Compound, Space group, Theory, Remark, Result, observed
Ru2RhAl4, R-3m, LDA, doubtful: it includes the strain energy of another functional's geometry, E_f -0.61 eV atom⁻¹, -
C6H5ClN2, P-1, PET-MAD-S 1.6+D3(BJ) (machine-learned potential), -, atomic volume 11.4 A^3/atom, "volume = 12.61 Å³/atom (123 K, diffraction)"